{"formula": "TiS", "sg": "P-6m2", "xc": "GGA-PBEsol", "volume [Å³ per atom]": 14.3, "lab value": "TiS (R-3m): volume 14.86 Å³/atom (diffraction)"}
{"formula": "TiMoN2", "sg": "P-3m1", "xc": "GGA-PBEsol", "DOS near EF (about ±0.4 eV) [states/eV per atom]": 0.338}
{"formula": "Ag3KSe2", "sg": "C2/m", "xc": "PBE+D3", "remark": "doubtful: it includes the strain energy of another functional's geometry", "enthalpy of formation [eV per atom]": -0.40}
{"formula": "InTe", "case": "Cd substituting for In in a sheet, 1 in 18", "xc": "GGA-PBEsol", "remark": "doubtful", "net μ_spin per cell [Bohr magnetons]": 0.500, "largest single-site spin moment (m_max) [Bohr magnetons]": 0.038}
{"formula": "FeB-type HfSi", "case": "zirconium-for-hafnium substitution (Zr_Hf), 1 in 16", "xc": "GGA-PBE", "energy of substitution [eV]": -0.27}
{"formula": "TlAuSe2(100) slab", "sg": "I-4m2", "case": "3.7 Å film", "xc": "DFT-LDA", "DOS near EF (about ±0.2 eV) [states/eV per atom]": 1.141}
{"formula": "NbCrO4(100) slab", "sg": "I-4m2", "case": "7.7 Å film", "xc": "HSE", "remark": "doubtful: this k-mesh is coarse for a metal", "CBM depth below vacuum [eV]": 4.10}
{"formula": "Co2Fe3(0001) slab", "sg": "R-3m", "case": "4.1 Å film", "xc": "DFT-LDA", "work function φ [eV]": 4.22}
{"formula": "Mg2SSe(110) slab", "sg": "P4/mmm", "case": "5.3 Å film", "xc": "r²SCAN", "IP [eV]": 5.95}
{"formula": "CuZnSTe", "sg": "R3m", "case": "Sb substituting for Zn, 14.3% Sb", "xc": "r²SCAN", "cell parameter a [Å]": 3.966, "c lattice constant [Å]": 20.11, "doped-site bond distance d_avg, averaged over the 3 nearest neighbours [Å]": 2.659, "volume change per atom [%]": 3.369}
{"formula": "GeSiC(010) slab", "sg": "Imm2", "case": "3.4 Å film", "xc": "GGA-PBEsol", "remark": "doubtful", "DOS near EF (about ±0.2 eV) [states/eV per atom]": 0.176}
{"formula": "GaBa3N3", "case": "(0001)-oriented film, about 8 Å thick (on the ordered crystal's own axes), with Al for the outermost Ga", "xc": "HSE", "theoretical energy gap [eV]": 1.41}
{"formula": "Ta2TiC3", "sg": "P-3m1", "case": "(10-10) surface, 8.1 Å film", "xc": "GGA-PBEsol", "work function φ [eV]": 4.38}
{"formula": "Al5P4As(100) slab", "sg": "I-4", "case": "13.2 Å film", "xc": "DFT-LDA", "theoretical minimum direct band gap [eV]": 0.891}
{"formula": "GaIn3Te2Se2", "sg": "P3m1", "xc": "MACE-MPA-0+D3(BJ) (machine-learned potential)", "Hill shear modulus [GPa]": 12.79, "aggregate Young's modulus Y (VRH) [GPa]": 33.29, "elastic stiffness coefficient c11 [GPa]": 60.24, "elastic stiffness coefficient c12 [GPa]": 22.11, "elastic stiffness coefficient c13 [GPa]": 12.24, "elastic stiffness coefficient c33 [GPa]": 43.30}
{"formula": "Ge3C", "sg": "Cm", "case": "antimony-for-germanium substitution (Sb_Ge) (site 1 of 12), 1 in 36", "xc": "GGA-PBEsol", "remark": "doubtful: it relaxed to a cell whose proportions differ from the given one's by over 8%", "DOS near EF (about ±0.4 eV) [states/eV per atom]": 0.165}
{"formula": "W2Si3C5", "sg": "P3m1", "case": "nitrogen-for-carbon substitution (N_C) (site 5 of 5), 20% N", "xc": "r²SCAN", "DOS near EF (about ±0.4 eV) [states/eV per atom]": 0.403}
{"formula": "Ba2PCl(11-20) slab", "sg": "R-3m", "case": "6.9 Å film", "xc": "GGA-PBE", "remark": "doubtful: it includes the strain energy of another functional's geometry", "specific surface energy [J/m²]": 0.70}
{"formula": "half-Heusler SnCuMg(110) slab", "case": "6.6 Å film", "xc": "GGA-PBE", "remark": "doubtful", "DOS near EF (about ±0.2 eV) [states/eV per atom]": 0.414}
{"formula": "trigonal SbI3", "case": "zinc-for-antimony substitution (Zn_Sb), 25% Zn", "xc": "r²SCAN+D4", "theoretical largest energy gap near the Fermi level [eV]": 2.222, "theoretical occupied-unoccupied gap [eV]": 0.000, "lab value": "undoped SbI3 (R-3): band gap 2.2 eV"}
{"formula": "ZrHf2Se6", "sg": "P-3m1", "case": "iodine-for-selenium substitution (I_Se) (site 1 of 3), 1 in 24", "xc": "PBE+D3(BJ)", "energy of substitution [eV]": 0.19}
{"formula": "Ti2NaO4", "sg": "Fd-3m", "xc": "GGA-PBE", "volume [Å³ per atom]": 11.8, "lab value": "Ti2NaO4 (Pnma): volume 10.51 Å³/atom (diffraction)"}
{"formula": "PtSnS3Se", "sg": "Pm", "case": "atomically thin sheet, 1 layer", "xc": "PET-OMAD-S+D3(BJ) (machine-learned potential)", "enthalpy of formation [eV per atom]": -0.38}
{"formula": "Cu2PdO4", "sg": "C2/c", "case": "neutral missing oxygen atom (v_O) (site 1 of 2), 28-atom cell", "xc": "GGA-PBEsol", "average outward displacement of the defect's nearest neighbors [Å]": -0.023, "greatest distance moved by any host atom [Å]": 0.335}